Simulation summary

GaP (space group R-3m, #166)
functional: r²SCAN
remark: without LO-TO splitting
top optical phonon: 466 cm⁻¹
experiment: GaP (F-43m): highest zone-centre phonon 364.8 cm⁻¹ (far-infrared ellipsometry)

ordered Nb0.5Ta0.5Se0.5Te1.5 (space group P3m1, #156)
functional: GGA-PBEsol
density of states within about 0.2 eV of the Fermi level: 1.001 states/eV per atom

HgS5Sn4 (space group I4/mmm, #139)
functional: GGA-PBEsol
energy of formation: -0.4 eV per atom

Zn5SeTe4 (space group R3m)
functional: PET-OMAD-S (machine-learned potential)
energy of formation: -0.4 eV per atom

CuPtSn2 (space group Pnnm, #58), -1.5% biaxial strain parallel to (001)
functional: LDA
density of states within about 0.2 eV of the Fermi level: 0.394 states/eV per atom

CrHf3N4 (space group Pm-3m, #221)
functional: HSE06
largest spin moment on one atom: 3.491 μB

rock-salt AsSn
functional: GGA-PBEsol
energy of formation: -0.1 eV per atom

Ge5Si5Sn2 (space group P3m1, #156)
functional: GGA-PBEsol
remark: doubtful: it includes the strain energy of another functional's geometry
energy of formation: 0.1 eV per atom

In7P (space group P-6m2, #187)
functional: GGA-PBEsol
density: 7.222 g/cm³
mean distance to the nearest neighbour: 3.177 Å
lattice constant a: 6.435 Å
lattice constant c: 5.352 Å
mean distance from the P site to its 12 nearest neighbours: 3.221 Å

MoSTe (space group R3m, #160), external pressure of 4 GPa
functional: TASK
hole mass (harmonic mean over directions): 0.681 m_e

NiPdSn8 (space group C222)
functional: GGA-PBEsol
remark: doubtful: the k-mesh, or the interpolation on it, may be too coarse
density of states within about 0.2 eV of the Fermi level: 0.342 states/eV per atom

ordered Ba0.5Sr0.5FCl (space group R-3m, #166)
functional: PET-MAD-S 1.6 (machine-learned potential)
remark: without LO-TO splitting
top optical phonon: 247 cm⁻¹

ordered Na0.5Li0.5NbO3 (space group R3, #146), under +1.5% shear between [0001] and [11-20]
functional: GGA-PBE
remark: doubtful
hole mass (harmonic mean over directions): 2.485 m_e

MoWS2Te2 (space group P-6m2), +1.5% biaxial strain in the (0001) plane, other dimensions held
functional: GGA-PBE
calculated band gap: 0.0 eV

PtSe4Sn, free-standing 2D crystal, +1% equibiaxial in-plane strain
functional: GGA-PBEsol
electron affinity: 4.6 eV

rutile SnO2 (space group P42/mnm), +1.5% uniaxial strain along [100], other dimensions held
functional: GGA-PBE
energy relative to the unstrained cell: 1.581 meV/atom
uniaxial stress, positive in tension: 2.614 GPa